According to r2SCAN meta-GGA, Sr2Ca2Pb2P2BiSb (Cm) has a lowest zone-center optical phonon frequency (negative if imaginary) of 33.78 1/cm.
According to DFT (PBEsol), SrAuGe3 (I4mm) (at the lattice parameters of SrAuSn3) has a DOS near EF (about ±0.2 eV) of 0.419 states/eV per atom, a direction-averaged Drude plasma frequency of 4.749 eV, a ħω_p,ab of 5.651 eV, an orientation-averaged ρλ product of 17.15 10⁻¹⁶ Ω m², an in-plane ρλ product of 12.34 10⁻¹⁶ Ω m² and a ρ × λ parallel to the c axis of 78.16 10⁻¹⁶ Ω m².
At the DFT-LDA level, Rb2PdSe2 (Immm) (at the lattice parameters of Cs2PdSe2) shows a theoretical Eg^dir of 1.286 eV.
At the HSE06 hybrid DFT level, TiO2(B) (C2/m) (+1.5% uniaxial strain along [001]) shows a theoretical Eg^dir of 4.575 eV. Measurements on unstrained TiO2 (anatase, I41/amd) find a smallest direct gap of 3.98 eV (experiment quoted from earlier work).
At the DFT (PBEsol) level, MgAg2SnSe4 (I-42m) shows an average volume per atom of 26.8 A^3/atom.
According to PET-OMAD-S+D3(BJ) (machine-learned potential), Zr2SnS5Se (P3m1) (at p = 1 GPa) has an average volume per atom of 20.6 A^3/atom.
At the DFT (PBEsol) level, SrPt2Ga3 (P6/mmm) shows an enthalpy of formation of -0.67 eV atom⁻¹.
According to HSE06 hybrid DFT, ordered Ti0.5Hf0.5Ir (P4/mmm) (at the lattice parameters of ScHfIr2) has a DOS near EF (about ±0.2 eV) of 0.440 states/eV per atom and an average vF of 3.537 10⁵ m/s.
According to DD-RSH-CAM, Sr2IrH5 (I4mm) (+2.4% uniaxial deformation along [001]) has a theoretical band-gap energy of 1.57 eV.
At the DFT (PBEsol) level, B2NAs (R3m) shows a DOS near EF (about ±0.2 eV) of 0.069 states/eV per atom.
At the MS-B86bl level, HfTa2C2 (Immm) shows a DOS near EF (about ±0.4 eV) of 0.301 states/eV per atom.
At the PET-MAD-S 1.6 (machine-learned potential) level, AlInSiS (Cc) shows a bulk modulus K of 60 GPa.
At the optB88-vdW level, BeZn4SSe4 (R3m) (remark: doubtful: it includes the strain energy of another functional's geometry) shows an enthalpy of formation of -0.77 eV atom⁻¹.
According to LDA (VWN), V2Si (I4/mcm) has a DOS near EF (about ±0.2 eV) of 1.121 states/eV per atom.
At the HSE06 hybrid DFT level, CsRb2Br3 (P-3m1) shows a lowest zone-center optical phonon frequency (negative if imaginary) of 39.47 1/cm.
According to HSE03, BaGeSb (P-6m2) (at the lattice parameters of BaGeAs) has a theoretical band-gap energy of 0.00 eV.